DFT results

Task: estimate the SevenNet-l3i5+D3(BJ) (machine-learned potential) result for InCd2AgS4 [I-42m] (1.5 GPa) (remark: without LO-TO splitting).
Answer: top zone-centre optical mode 314 cm^-1

Q: What does r²SCAN give for MoSe3 (molybdenum triselenide) [P6_322]?
A: The atomic volume is 23.3 Å³/atom.

Q: What does r²SCAN+D3(BJ) give for BiNbO4 (bismuth niobate) [Pbcn] (remark: without LO-TO splitting)?
A: The top zone-centre optical mode is 770 cm^-1.
Experiment gives BiNbO4 (Pnna) a highest zone-centre phonon of 894 cm⁻¹ (powder, Raman scattering at room temperature).

Task: estimate the r²SCAN result for MoSiGe [P3_212] ((0001) plane strained biaxially by +1.5%, remaining dimensions unchanged).
Answer: strain energy per atom 8.425 meV per atom and average in-plane stress (tensile positive) 6.096 GPa